PW91 gives ordered Ge₀.₆₂₅Si₀.₃₇₅ (P3m1) (-1% uniaxial strain along [11-20]) a mean atomic volume of 22 Å³/atom.

In the lab, unstrained CsNiCl3 (P63/mmc) shows an ordered moment of 1.05 μB (for Ni, extrapolated to 0 K). DFT (PBEsol) gives CsNiCl3 (P63/mmc) (+1.2% uniaxial strain along [0001]) a maximum local spin moment of 1.446 Bohr magnetons, an E(ε) − E(0) of 0.562 meV per atom and a tension-positive uniaxial stress of 0.635 GPa.

When NbO2 (I41/a) is measured, the formation enthalpy is -796.2 kJ/mol (298 K). DFT-LDA gives niobium dioxide (I4₁/amd) a heat of formation of -3.0 eV atom⁻¹.

DFT (PBEsol) predicts that HfVN₂ (P4/mmm) (spins alternating (100) planes) has an electronic DOS in a window of about ±0.4 eV centered on the Fermi energy of 0.565 states/eV per atom and a ΔE with respect to the FM-initialized state of -35.37 meV per V atom.